When V2NiO6 (space group P-1) is calculated with DFT (PBEsol), the maximum site-projected spin moment is 1.377 μ_B.
When TiSiO4 (space group Cmmm) (-1.5% biaxial strain in the (001) plane) is calculated with DFT-LDA, the maximum first-shell Si–neighbour separation r_max is 1.801 Å and the (001) out-of-plane strain is 0.944 %.
When ordered Si0.125Ge0.875 (space group Pmm2) (+0.75% shear strain between [100] and [010]) is calculated with Tersoff (force field), the lowest ω_opt(Γ) (< 0 if imaginary) is 109.7 1/cm.
When B1 LiCl (+1% biaxial strain in the (111) plane) is calculated with DFT-LDA, the computed direct band gap is 6.426 eV. Experiment gives unstrained LiCl (Fm-3m) a band gap of 9.4 eV.
We ran DFT-LDA on a sheet of ordered Al0.5In0.25Ga0.25Te0.25Se0.75 (-1% biaxial strain in its plane) and found that its mean NN distance is 2.464 Å, its geometric thickness (center to center of the outermost atoms) is 5.144 Å, its smallest first-neighbour distance of gallium is 2.486 Å and its maximum first-shell Ga–neighbour separation r_max is 2.626 Å.
When ReMo3S8 (space group Pmm2) (-1% biaxial strain in the (010) plane) is calculated with PBE+D3(BJ), the average volume per atom is 17 A^3/atom.
When KLiH2S2 (space group P-4m2) (at 16 GPa) is calculated with PBE+D3(BJ), the electron effective mass is 0.26 m_e.
When BiHfSrKO6 (space group F-43m) (+2.25% biaxial strain in the (001) plane, other dimensions held) is calculated with DFT (r2SCAN), the computed direct band gap is 1.599 eV.